PbGe2SeTe2 in P3m1, no. 156 by rVV10 → ΔHf -0.25 eV atom⁻¹
MoWCaSrO8 in I-4, no. 82 by GGA-PBEsol → isotropic shear modulus μ (Hill approximation) 33.61 GPa, isotropic Young's modulus in the Voigt–Reuss–Hill (VRH) scheme 87.86 GPa, elastic constant C11 131.0 GPa, elastic constant C12 62.39 GPa, elastic constant C13 46.88 GPa
beta-Ge3N4 in P63/m, no. 176, at 15 GPa by LDA → average high-frequency dielectric constant 4.744, long-wavelength index of refraction (isotropic average) 2.178, refractive index difference ne − no 0.030 [observed: Ge3N4 (Fd-3m) at ambient pressure: refractive index = 2.4 (Brillouin scattering combined with laser ultrasonics)]
PdNiCo2Zr2 in C2/m, no. 12 by EAM (force field) (remark: without LO-TO splitting) → highest-frequency Γ mode without LO–TO splitting 341 1/cm
PtK2As2 in Cmcm, no. 63 by HSE → V/N 28.8 Å³ per atom
CsCl-type MnRh, on the lattice of RhGa by AM05 → DOS near EF (about ±0.2 eV) 0.814 states/eV per atom, Fermi velocity averaged over the Fermi surface 3.942 10⁵ m/s, spin polarization around the Fermi energy 75.95 %, maximum local spin moment 3.359 μ_B [observed: unstrained MnRh (tetragonal CuAu (L1_0) type, P4/mmm): ordered moment = 2.3 μB (for Mn, 77 K, neutron diffraction)]
FeB-type HfSi, +1.5% biaxial strain in the (100) plane by MACE-MPA-0 (machine-learned potential) → lowest optical phonon frequency at Γ (imaginary shown as negative) 83.52 1/cm
Ni2PdRhGe2 in P4mm, no. 99 by r²SCAN → unit-cell edge length a 3.557 Å, c-axis lattice parameter 6.242 Å, ρ_calc 9.922 g cm⁻³, mean NN distance 2.391 Å, average nearest-neighbor distance around Pd (CN = 13) 2.814 Å
ordered Hg0.25Zn0.75Te in R3m, no. 160 by DD-RSH-CAM → calculated band gap Eg 1.45 eV
IrGa2 in Fm-3m by optB88-vdW → K0 122 GPa
Rb2TeBr4 in I4/mmm by LDA → elastic constant C33 19.97 GPa, elastic constant C44 8.13 GPa, Poisson's ratio (Voigt–Reuss–Hill average) 0.257, longitudinal wave speed cL in a polycrystal 2.488 km/s, polycrystalline transverse sound velocity 1.423 km/s, ΘD (elastic) 143.3 K
Al4GaInP2As4 in Cm, no. 8, +3% biaxial strain in the (100) plane by PET-MAD-S 1.6+D3(BJ) (machine-learned potential) → strain energy per atom 18.98 meV atom⁻¹, average in-plane stress (tensile positive) 4.333 GPa
rock-salt SnS in Fm-3m by r2SCANh (remark: doubtful: the cell's symmetry or starting geometry may have kept it from a lower structure) → V/N 24.3 Å³ per atom [observed: volume = 24.39 Å³/atom (diffraction)]
Al2PtTa in Cmmm, no. 65 by HISS → DOS near EF (about ±0.4 eV) 0.351 states/eV per atom
AgCs2Cl7 in I4/mmm, no. 139, +0.8% uniaxial strain along [001] by GGA-PBEsol (remark: without LO-TO splitting) → highest-frequency Γ mode without LO–TO splitting 353 1/cm
TaZrC2 in R3m by GGA-PBEsol → V/N 12.0 Å³ per atom
Ti2GeSi in Pmma by HSE → V/N 17.2 Å³ per atom
TiBaLi2O4 in I-42m, no. 121, +0.75% uniaxial strain along [001] by HSE → calculated band gap Eg 6.05 eV
MoNbSe3Te in P3m1, no. 156 by rVV10 (remark: without LO-TO splitting) → highest-frequency Γ mode without LO–TO splitting 312 1/cm
AlPS3Se in P1, no. 1, -0.8% biaxial strain in the (001) plane by PET-OMat-S+D3(BJ) (machine-learned potential) → strain energy per atom 0.135 meV atom⁻¹, average in-plane stress (tensile positive) -0.119 GPa
Na2RbH3 in Immm, no. 71, +0.75% uniaxial strain along [001] by r2SCAN0 → calculated direct gap Eg,dir 5.125 eV, strain energy per atom 0.104 meV atom⁻¹, uniaxial stress (tension positive) 0.240 GPa
ScY3Ag2 in P4/mmm, on the lattice of LaY3Ag2 by r²SCAN (remark: doubtful) → intraband plasma energy for polarisation parallel to the c axis 2.106 eV
KCsAsF6 in P3m1, no. 156 by GGA-PBEsol → elastic constant C33 8.95 GPa, elastic constant C44 7.02 GPa, Poisson's ratio (Voigt–Reuss–Hill average) 0.253, longitudinal wave speed cL in a polycrystal 2.429 km/s, polycrystalline transverse sound velocity 1.396 km/s, ΘD (elastic) 175.4 K
Cu6WTi2 in P6/mmm, no. 191 by GGA-PBEsol → K0 180 GPa
InZn2Sc in P4/mmm, no. 123 by GGA-PBEsol → ΔHf -0.31 eV atom⁻¹
SnPb2Mg2S5 in R3m, no. 160, -1.2% uniaxial strain along [0001] by r2SCAN+rVV10+SOC → V/N 22.2 Å³ per atom
Au3YGe in P4mm, no. 99 by HSE → K0 111 GPa
chalcopyrite TlCuSe2 by GGA-PBEsol → K0 56 GPa
AlBAs2 in R3m, no. 160, at 20 GPa by r²SCAN → lowest optical phonon frequency at Γ (imaginary shown as negative) 28.48 1/cm
TiZrAs in I4/mmm, no. 139, at 5 GPa by rMS-RPBEl → V/N 17.1 Å³ per atom
Au2AgLi3At6 in P31m, no. 157 by r²SCAN → V/N 37.0 Å³ per atom
SnAg7 in Fm-3m, no. 225 by N12 → lowest optical phonon frequency at Γ (imaginary shown as negative) 71.81 1/cm